With DFT (PBEsol), we obtain for MgO$_{3}$Zn$_{2}$ (P3m1, #156) (+1.5% biaxial strain in the (0001) plane) a theoretical energy gap of 1.15 eV. Measurements on MgO3Zn2 (alloy, P63mc) find a band gap of 3.99 eV (film, optical transmission).

Calculations on CdMgO$_{4}$Zn$_{2}$ (Cm, #8) (-3% uniaxial strain along [010]) with PW91 yield a theoretical energy gap of 0.86 eV.

Calculations on TiVO4 (Pmn21) (+1% biaxial strain in the (001) plane) with DFT (PBEsol) yield a theoretical energy gap of 0.00 eV.

Calculations on NbMnB4 (Pmmm) (-1.5% uniaxial strain along [010]) with DFT (PBEsol) yield a theoretical energy gap of 0.00 eV.

Calculations on beta′-AuZn (at 15 GPa) with DFT (PBE) yield a theoretical energy gap of 0.00 eV. In experiments on AuZn (CsCl type, Pm-3m) at ambient pressure, the band gap is 0 eV (a metal, no gap).

With hybrid DFT (HSE06), we obtain for PbSeSnTe (R3m, #160) (-1.2% uniaxial strain along [0001]) a theoretical energy gap of 0.47 eV.

Calculations on ordered Ga$_{0.5}$Al$_{0.5}$N (P3m1, #156) (-1% biaxial strain in the (0001) plane) with DFT (PBEsol) yield a theoretical energy gap of 2.86 eV.

Calculations on Td-tungsten ditelluride with PBE+D3(BJ) yield a theoretical energy gap of 0.00 eV. Experimentally, WTe2 (Pmn21) has a band gap of 0.07 eV (nanostructure, 1 layer, micro-focus laser ARPES at 30-40 K).